Within PBEsol+D3(BJ), InGaAl5P7 (space group R3m) is found to have a volume of 20.6 Å³/atom.

nitrogen (N) (space group Immm) (3 GPa) was studied in DD-r²SCANH, where its calculated band gap equals 12.98 eV. Experimentally, N2 (Pa-3) has an optical gap of 8.5 eV (film, 6 K, VUV absorption).